Simulation summary

Cr2NaCsS4 [Imma] / PBE / V/N: 20.9 Å^3/atom
Cs3BP2 [R-3m] / r²SCAN+rVV10 / V/N: 34.3 Å^3/atom [experiment: Cs3BP2 (C2/c): volume 36.78 Å³/atom (diffraction)]
calcium selenogallate (CaGa2Se4) [I-4] / r²SCAN+rVV10 / V/N: 25.9 Å^3/atom [experiment: CaGa2Se4 (Fddd): volume 25.00 Å³/atom (diffraction)]
Rb2AuAs [P3121] / r2SCAN / V/N: 36.1 Å^3/atom
cobalt metasilicate (CoSiO3) [C2/c] / r²SCAN+U / V/N: 10.9 Å^3/atom [experiment: CoSiO3 (Pbca): volume 10.62 Å³/atom (diffraction)]
GaZnBa [Pmma] / r2SCAN / V/N: 28.8 Å^3/atom
Mg4Os2Be [I4/mmm] / r²SCAN+rVV10 / V/N: 18.5 Å^3/atom
Th3U2Pd2Pt13 [C2/m] / r²SCAN+rVV10 / V/N: 18.2 Å^3/atom
tantalum dioxyfluoride (TaO2F) [Cmcm] / r²SCAN+rVV10 / V/N: 12.4 Å^3/atom
phosphorus oxynitride (PON) [Cc] / r2SCAN / V/N: 11.8 Å^3/atom
Mn4Co4NiSn [R-3m] / PBE / V/N: 12.6 Å^3/atom
FeNa4OF4 [P21/m] / r²SCAN+U / V/N: 11.9 Å^3/atom
CuY2KS4 [Cmcm] / r²SCAN+rVV10 / V/N: 22.4 Å^3/atom [experiment: volume 22.50 Å³/atom (diffraction)]
LiFe2Ni6Ge4 [P6/mmm] / r2SCAN / V/N: 12.6 Å^3/atom
triiron aluminide (Fe3Al) [Pm-3n] / PBE / V/N: 12.1 Å^3/atom
BiPbO2Cl [P4/mmm] / r²SCAN+rVV10 / V/N: 19.1 Å^3/atom [experiment: BiPbO2Cl (Cmcm): volume 19.49 Å³/atom (diffraction)]